NbCu (space group R-3m, #166) by r2SCAN (remark: doubtful: it includes the strain energy of another functional's geometry) → energy of formation 0.32 eV per atom
ZrS2, 2D sheet, +2% equibiaxial in-plane strain by PBEsol → electron affinity 5.24 eV
Ge2Sn2S3Se (space group Pm, #6) by PBEsol → energy of formation -0.36 eV per atom
PtTe2 (space group P-3m1, #164), under 3 GPa pressure by PBE+D3(BJ) → volume 23.2 Å³ per atom [lab value: PtTe2 (P-3m1) at ambient pressure: volume 24.43 Å³/atom (diffraction)]
Si by AM05 → volume 20.1 Å³ per atom [lab value: volume 20.02 Å³/atom (300 K, diffraction)]
rutile (TiO2), +2.25% (001) biaxial strain by r2SCAN → volume 10.8 Å³ per atom [lab value: unstrained TiO2 (P42/mnm): volume 10.40 Å³/atom (diffraction)]
NaSbP2 (space group Fd-3m) by SevenNet-l3i5 (machine-learned potential) → bulk modulus 71 GPa
Ba2TiSiO6 (space group Fm-3m, #225) by r2SCAN+D3(BJ) → volume 11.6 Å³ per atom
K2LiMnF6 (space group I4/mmm, #139) by r2SCAN → net moment 0.00 μB per atom
Hf2ZrWN4 (space group Cmmm) by PET-OMat-S (machine-learned potential) → bulk modulus 282 GPa
TaSSe, 2D sheet, +2% equibiaxial in-plane strain by PBE (remark: doubtful) → work function 5.75 eV
TlAlH4 (space group I-4m2, #119) by PBE → energy of formation 0.15 eV per atom
Y3AlP4 (space group Pm-3m, #221) by PET-MAD-S 1.6 (machine-learned potential) → volume 21.9 Å³ per atom
PtGe3Se3Te (space group P4/mmm, #123), uniaxial strain ε = +1% along [110] by PET-OMAD-S (machine-learned potential) → volume 21.0 Å³ per atom
YNbO4 (space group P2_1, #4) by SevenNet-l3i5 (machine-learned potential) → volume 12.5 Å³ per atom [lab value: YNbO4 (C2/c): volume 12.36 Å³/atom (diffraction)]
WMoSi4 (space group Cmmm, #65), -3% (100) biaxial strain by PET-OMAD-S (machine-learned potential) → energy relative to the unstrained cell 43.85 meV/atom, mean in-plane stress, positive in tension -19.02 GPa
ScTiN2 (space group P4/mmm) by PBEsol (remark: doubtful: it includes the strain energy of another functional's geometry) → energy of formation -2.07 eV per atom
rock salt ScN (space group Fm-3m, #225) by BLYP (remark: without LO-TO splitting) → top optical phonon 256 cm⁻¹ [lab value: ScN (Fm-3m): highest zone-centre phonon 340.7 cm⁻¹ (film, spectroscopic ellipsometry)]
SiGe5N8 (space group Pm, #6) by LDA → theoretical smallest direct gap 2.708 eV
SnZn2Te3 (space group I4/mmm) by PBE → energy of formation -0.17 eV per atom
Cs2Zn2Sb2SeS5 (space group Cm, #8) by HSE06@PBE → theoretical smallest direct gap 1.711 eV
Co2Pt2SnSb (space group R3m) by PBEsol → volume 18.2 Å³ per atom
Pb3ZrTi2O9 (space group Pm, #6), uniaxial [010] strain of -1.5%, laterally clamped by r2SCAN (remark: doubtful) → mean electron mass 1.17 electron masses
AgAlTe2 (space group Amm2, #38), under 0.5 GPa pressure by PBE+D3(BJ) → longest distance from Ag to its first shell of neighbours 2.936 Å, change in volume -1.450 %